Calculated properties

AlPb2NbO6 [Pmm2] | r²SCAN | ΔH_f: -2.40 eV per atom
anti-K2NiF4-type Ba4Sb2O | GGA-PBEsol | average volume per atom: 35.2 Å3/atom [experiment: volume = 33.55 Å³/atom (diffraction)]
TiN [Fm-3m], on the lattice of HfN | MACE-MPA-0 (machine-learned potential) | B_0: 118 GPa [experiment: unstrained TiN (rock-salt, Fm-3m): bulk modulus = 318 GPa]
RbMnTe2 [I-4m2], +3% biaxial strain in the (100) plane, other dimensions held | GGA-PBEsol | density of states N(E) averaged over approximately E_F ± 0.2 eV: 0.437 states/eV per atom | mean Fermi speed: 3.513 10⁵ m/s | electron spin polarization in an energy window around E_F: 99.96 % | largest atomic spin magnetic moment: 4.042 μB
SnF2 [P4_12_12], (110)-plane biaxial strain: +2% | rev-vdW-DF2 (remark: doubtful: it includes the strain energy of another functional's geometry) | elastic strain energy: 7.555 meV per atom
Sn2GeS6, freestanding sheet, same cell size and shape as Sn2GeSe6 | DFT-LDA | ionization energy: 7.03 eV
Nb3AsP2 [Cm], Cm chemical order, 42% hetero-pairs | PET-OMAD-S (machine-learned potential) | G_VRH: 88.10 GPa | Hill Young's modulus E_H: 225.4 GPa | ν_VRH: 0.279 | longitudinal wave speed c_L in a polycrystal: 6.348 km s⁻¹ | v_t (polycrystal): 3.513 km s⁻¹ | θ_D from elastic constants: 461.3 K
L21 FeCo2Si | WC | calculated energy band gap: 0.00 eV
GaAl2As3 [P3m1], (0001)-plane biaxial strain: +0.5% | GGA-PBEsol | elastic strain energy: 0.559 meV per atom | ⟨σ_∥⟩ (tension positive): 0.783 GPa
C2Ge5Si5 [P3m1] | MACE-MPA-0 (machine-learned potential) (remark: without LO-TO splitting) | highest optical phonon frequency at Γ: 644 cm^-1
Sr3HfZr2O9 [P4/mmm], +2% uniaxial strain along [001] | GGA-PBEsol | CBM effective mass: 0.49 m_0
GeHfCSn [Pmm2] | GGA-PBE | density of states N(E) averaged over approximately E_F ± 0.2 eV: 0.524 states/eV per atom | mean Fermi speed: 4.185 10⁵ m/s
TiVO4 [I-4m2], +2.4% biaxial strain in the (001) plane | DFT-LDA | average volume per atom: 10.7 Å3/atom
MoPO5 [P4/n] | GGA-PBEsol | reciprocal of the direction-averaged inverse hole effective mass: 4.879 m_0 | largest atomic spin magnetic moment: 0.816 μB
YRe2Fe10 [Immm] | GGA-PBE | calculated E_CBM − E_VBM over the mesh k-points only (may exceed the true E_g, taken as 0 if below 0.1 eV): 0.00 eV
CaHfNi4Si4 [C2/m], +2% uniaxial deformation along [100], cell otherwise fixed | GGA-PBEsol | density of states N(E) averaged over approximately E_F ± 0.2 eV: 0.643 states/eV per atom | elastic strain energy: 4.239 meV per atom | uniaxial tensile stress (negative in compression): 4.901 GPa
YTaO4 [P2_1/c] | GGA-PBEsol | reciprocal of the direction-averaged inverse hole effective mass: 3.346 m_0
Mg2GeSnO6 [Cc], (100)-plane biaxial strain: +0.5% | GGA-PBE | CBM effective mass: 0.35 m_0
Cd2SSe [P-4m2], strained +1.2% in shear between [100] and [001] | GGA-PBEsol (remark: without LO-TO splitting) | highest optical phonon frequency at Γ: 252 cm^-1
NbWS2Se2 [P3m1] | PBE+D3(BJ) | average volume per atom: 19.2 Å3/atom
In2NAs [P-4m2] | GGA-PBEsol | density of states N(E) averaged over approximately E_F ± 0.2 eV: 0.160 states/eV per atom | mean Fermi speed: 2.956 10⁵ m/s
cubic perovskite CaNbO3 [Pm-3m] | GGA-PBEsol | lattice parameter a: 3.975 Å | mass density: 4.785 g/cm^3 | average nearest-neighbor distance: 2.152 Å
Al2BN3 [P63mc] | r²SCAN | lattice parameter a: 2.949 Å | cell parameter along the c axis: 14.29 Å | mass density: 3.294 g/cm^3 | average nearest-neighbor distance: 1.719 Å | minimum distance from N to its nearest neighbors: 1.516 Å | distance from nitrogen to the furthest atom in its first coordination sphere: 1.890 Å
SrMgS2 [P4/mmm], same cell size and shape as SrMgSe2 | r2SCAN+rVV10 | calculated energy band gap: 1.80 eV